Task: estimate the DFT (PBEsol) result for monoclinic Ga$_2$Se$_3$ (-2.25% isotropic strain within the (001) plane).
Answer: cell parameter a 6.514 Å, cell length b 11.40 Å, cell length c 6.680 Å, density ρ 5.308 g/cc, avg. NN distance r$_{NN}$ 2.390 Å and shortest bond length from Se to its first coordination sphere 2.346 Å
As measured, Ga2Se3 (Cc) has a = 6.66 Å (diffraction structure determination, on the paper's own axes).

Task: estimate the DFT (PBE) result for hexagonal CaCuMgS$_3$ (#174).
Answer: cell parameter a 6.325 Å, cell length c 3.640 Å, density ρ 2.951 g/cc, avg. NN distance r$_{NN}$ 2.397 Å, shortest bond length from Cu to its first coordination sphere 2.222 Å and maximum distance from Cu to its first-shell neighbors 2.222 Å

Task: estimate the DFT (PBE) result for Sc5Al2N7 (R-3m) (-2% uniaxial strain along [0001]).
Answer: cell parameter a 3.130 Å, cell length c 52.09 Å, density ρ 4.248 g/cc, avg. NN distance r$_{NN}$ 2.178 Å, shortest bond length from Sc to its first coordination sphere 2.220 Å and maximum distance from Sc to its first-shell neighbors 2.224 Å

Q: What does PBE+U give for hexagonal Co$_4$Ga$_2$O$_7$ (#194)?
A: The cell parameter a is 3.254 Å and the cell length c is 33.00 Å.

Task: estimate the DFT (PBEsol) result for tetragonal AlCu (#123) (-0.75% uniaxial strain parallel to [110]).
Answer: cell parameter a 2.780 Å, cell length c 3.376 Å, density ρ 5.763 g/cc, avg. NN distance r$_{NN}$ 2.586 Å, shortest bond length from Al to its first coordination sphere 2.586 Å and maximum distance from Al to its first-shell neighbors 2.780 Å
In experiments on unstrained AlCu (η, C2/m), the density is 5.31 g/cm³.

Task: estimate the PBE+D3(BJ) result for monoclinic Bi$_3$SbSeTe$_5$ (#6) (-0.8% uniaxial strain parallel to [100]).
Answer: cell parameter a 7.413 Å, cell length b 4.321 Å, cell length c 10.32 Å, density ρ 7.570 g/cc, avg. NN distance r$_{NN}$ 3.009 Å and shortest bond length from Te to its first coordination sphere 2.987 Å

Task: estimate the DFT (PBE) result for tetragonal NbP (#109).
Answer: cell parameter a 3.342 Å, cell length c 11.45 Å, density ρ 6.435 g/cc and avg. NN distance r$_{NN}$ 2.542 Å
Experiment gives NbP (I41md) a = 3.325, c = 11.38 Å (NbP type, room-temperature phase) and a density of 6.48 g/cm³ (β).

Task: estimate the r2SCAN+D3(BJ) result for monoclinic NbPtSe$_2$Te$_2$ (#6).
Answer: cell parameter a 6.196 Å, cell length b 3.701 Å, cell length c 6.378 Å, density ρ 7.961 g/cc, avg. NN distance r$_{NN}$ 2.615 Å and ∠(a, c) of the conventional cell 91.05 deg

Q: What does DFT (PBE) give for trigonal LuO$_6$ScY$_2$ (#156) (+0.75% isotropic strain within the (0001) plane)?
A: The cell parameter a is 3.611 Å, the cell length c is 11.48 Å, the density ρ is 6.324 g/cc, the avg. NN distance r$_{NN}$ is 2.224 Å, the shortest bond length from Y to its first coordination sphere is 2.167 Å and the maximum distance from Y to its first-shell neighbors is 2.599 Å.

Task: estimate the DFT (r2SCAN) result for orthorhombic HfO$_8$SiSn$_2$ (#47).
Answer: cell parameter a 3.084 Å, cell length b 6.564 Å, cell length c 6.643 Å, density ρ 7.062 g/cc, avg. NN distance r$_{NN}$ 1.953 Å and shortest bond length from Hf to its first coordination sphere 2.004 Å

Q: What does DFT (PBEsol) give for MgSnN2 (P3m1) (at 4 GPa)?
A: The cell parameter a is 3.389 Å, the cell length c is 5.476 Å, the density ρ is 5.215 g/cc, the avg. NN distance r$_{NN}$ is 2.029 Å, the shortest bond length from Mg to its first coordination sphere is 2.040 Å and the maximum distance from Mg to its first-shell neighbors is 2.108 Å.

Q: What does PBE+D3(BJ) give for rhombohedral AsB$_3$Ga$_2$N$_4$ (#160) (+2.4% isotropic strain within the (0001) plane)?
A: The cell parameter a is 2.784 Å, the cell length c is 44.27 Å, the density ρ is 5.076 g/cc, the avg. NN distance r$_{NN}$ is 1.717 Å, the shortest bond length from Ga to its first coordination sphere is 1.845 Å and the maximum distance from Ga to its first-shell neighbors is 2.005 Å.

Task: estimate the DFT (PBE) result for Ag8SnSe6 (Pmn21) (-1.5% biaxial strain in the (001) plane).
Answer: cell parameter a 7.982 Å, cell length b 7.809 Å, cell length c 11.49 Å, density ρ 6.751 g/cc, avg. NN distance r$_{NN}$ 2.603 Å and shortest bond length from Se to its first coordination sphere 2.547 Å
When Ag8SnSe6 (Pmn21) is measured, a = 7.917, b = 7.822, c = 11.045 Å (diffraction, on the paper's own axes). When unstrained Ag8SnSe6 (Pmn21) is measured, the density is 7.01 g/cm³ (298 K, directly measured density).

Task: estimate the DFT (r2SCAN) result for monoclinic AlO$_4$Ta (#12).
Answer: cell parameter a 12.14 Å, cell length b 3.781 Å, cell length c 6.463 Å, density ρ 6.390 g/cc, avg. NN distance r$_{NN}$ 1.864 Å and ∠(a, c) of the conventional cell 107.7 deg
Measurements on AlO4Ta (C2/m) find a = 12.135, b = 3.776, c = 6.449 Å (database entry for the structure in Z. Anorg. Allg. Chem. 596, on the paper's own axes). Measurements on AlO4Ta (alumotantite, Pbcn) find a density of 7.47 g/cm³.

Task: estimate the DFT (PBEsol) result for trigonal Ag$_2$BrCl$_2$Li (#156) (+3% isotropic strain within the (0001) plane).
Answer: cell parameter a 3.962 Å, cell length c 9.027 Å, density ρ 5.054 g/cc, avg. NN distance r$_{NN}$ 2.703 Å, shortest bond length from Cl to its first coordination sphere 2.629 Å and maximum distance from Cl to its first-shell neighbors 2.758 Å

Task: estimate the DFT (PBEsol) result for trigonal O$_2$Ti (#152) (+2% isotropic strain within the (0001) plane).
Answer: cell parameter a 5.826 Å, cell length c 6.107 Å, density ρ 2.216 g/cc, avg. NN distance r$_{NN}$ 1.813 Å, shortest bond length from O to its first coordination sphere 1.813 Å and maximum distance from O to its first-shell neighbors 1.813 Å
Experimentally, unstrained O2Ti (rutile, P42/mnm) has a density of 4.26 g/cm³ (specific gravity).

Task: estimate the DFT (PBEsol) result for wurtzite MgO (P63mc).
Answer: cell parameter a 3.301 Å, cell length c 5.014 Å, density ρ 2.829 g/cc, avg. NN distance r$_{NN}$ 1.974 Å and shortest interatomic distance involving Mg 1.974 Å
When MgO (periclase, Fm-3m) is measured, the density is 3.58 g/cm³ (298 K).

Q: What does DFT (PBEsol) give for orthorhombic GeNi$_2$Si (#31) (+1% isotropic strain within the (001) plane)?
A: The cell parameter a is 3.405 Å, the cell length b is 5.303 Å, the cell length c is 5.571 Å, the density ρ is 7.200 g/cc, the avg. NN distance r$_{NN}$ is 2.302 Å and the shortest bond length from Ge to its first coordination sphere is 2.344 Å.

Task: estimate the DFT (PBE) result for orthorhombic O$_8$PbSi$_2$Zr (#47) (under 10 GPa).
Answer: cell parameter a 2.994 Å, cell length b 6.460 Å, cell length c 6.574 Å, density ρ 6.303 g/cc, avg. NN distance r$_{NN}$ 1.887 Å and shortest bond length from Pb to its first coordination sphere 2.004 Å

Task: estimate the DFT (PBE) result for Nd2FeCo17Si8 (Fmmm).
Answer: cell parameter a 10.93 Å, cell length b 10.95 Å and cell length c 11.45 Å

Q: What does DFT (PBEsol) give for tetragonal AlN$_5$Sc$_4$ (#87)?
A: The cell parameter a is 6.947 Å, the cell length c is 4.429 Å, the density ρ is 4.301 g/cc, the avg. NN distance r$_{NN}$ is 2.155 Å, the shortest bond length from Sc to its first coordination sphere is 2.182 Å and the maximum distance from Sc to its first-shell neighbors is 2.264 Å.

Task: estimate the DFT (PBE) result for Heusler AuCuZn$_2$ (#225) (-1% uniaxial strain parallel to [111]).
Answer: cell parameter a 6.158 Å, density ρ 11.13 g/cc, avg. NN distance r$_{NN}$ 2.637 Å, shortest bond length from Au to its first coordination sphere 2.653 Å and maximum distance from Au to its first-shell neighbors 2.671 Å
Experimentally, unstrained AuCuZn2 (Fm-3m) has a = 6.127 Å (diffraction).

Task: estimate the DFT (PBE) result for DyMnGe (Pnma).
Answer: cell parameter a 7.030 Å, cell length b 4.149 Å and cell length c 7.935 Å
Experimentally, it has a = 7.037, b = 4.094, c = 8.092 Å (diffraction, on the paper's own axes).

Q: What does DFT (PBEsol) give for cubic Cs (#229)?
A: The cell parameter a is 6.010 Å, the density ρ is 2.034 g/cc and the avg. NN distance r$_{NN}$ is 5.205 Å.
As measured, it has a = 6.05 Å (bcc) and a density of 1.88 g/cm³ (293 K, given as specific gravity).

Q: What does DFT (PBE) give for orthorhombic Ba$_2$O$_9$SrTi$_3$ (#65) (-3.6% uniaxial strain parallel to [010])?
A: The cell parameter a is 5.687 Å, the cell length b is 16.32 Å, the cell length c is 4.036 Å, the density ρ is 5.761 g/cc, the avg. NN distance r$_{NN}$ is 2.121 Å and the shortest bond length from Ba to its first coordination sphere is 2.726 Å.

Task: estimate the DFT (PBEsol) result for Cu6GaPb (Pmm2) (-2% uniaxial strain along [100]).
Answer: cell parameter a 4.128 Å, cell length b 5.663 Å, cell length c 4.641 Å, density ρ 10.07 g/cc, avg. NN distance r$_{NN}$ 2.549 Å and shortest bond length from Ga to its first coordination sphere 2.553 Å

Q: What does DFT (r2SCAN) give for tetragonal O$_6$Pb$_2$TiZr (#99) (-1.2% isotropic strain within the (001) plane)?
A: The cell parameter a is 3.966 Å, the cell length c is 8.690 Å, the density ρ is 7.891 g/cc, the avg. NN distance r$_{NN}$ is 2.060 Å, the shortest bond length from O to its first coordination sphere is 1.767 Å and the maximum distance from O to its first-shell neighbors is 2.324 Å.

Task: estimate the DFT (PBEsol) result for ScIn3Al2N6 (P3m1) (+4.5% uniaxial strain along [0001]).
Answer: cell parameter a 3.345 Å, cell length c 17.16 Å, density ρ 5.266 g/cc, avg. NN distance r$_{NN}$ 2.024 Å, shortest bond length from In to its first coordination sphere 2.120 Å and maximum distance from In to its first-shell neighbors 2.240 Å

Task: estimate the DFT (PBEsol) result for MgS2 (R-3m).
Answer: cell parameter a 3.931 Å, cell length c 13.61 Å, density ρ 2.418 g/cc, avg. NN distance r$_{NN}$ 2.252 Å, shortest bond length from Mg to its first coordination sphere 2.579 Å and maximum distance from Mg to its first-shell neighbors 2.579 Å

Q: What does DFT (PBE) give for MoSi2-type PdTi$_2$ (#139)?
A: The cell parameter a is 3.118 Å, the cell length c is 9.975 Å, the density ρ is 6.925 g/cc and the avg. NN distance r$_{NN}$ is 2.748 Å.
As measured, it has a = 3.09, c = 10.084 Å (C11b).

Q: What does DFT (PBE) give for rhombohedral Cd$_4$Se$_4$TeZn (#160) (+1% uniaxial strain parallel to [0001])?
A: The cell parameter a is 4.362 Å, the cell length c is 54.41 Å, the density ρ is 5.326 g/cc, the avg. NN distance r$_{NN}$ is 2.650 Å, the shortest bond length from Cd to its first coordination sphere is 2.678 Å and the maximum distance from Cd to its first-shell neighbors is 2.861 Å.

Task: estimate the DFT (PBE) result for rhombohedral Ge$_3$Sn$_2$ (#166) (+1.6% isotropic strain within the (0001) plane).
Answer: cell parameter a 4.403 Å, cell length c 52.73 Å, density ρ 5.124 g/cc, avg. NN distance r$_{NN}$ 2.617 Å, shortest bond length from Sn to its first coordination sphere 2.691 Å and maximum distance from Sn to its first-shell neighbors 2.883 Å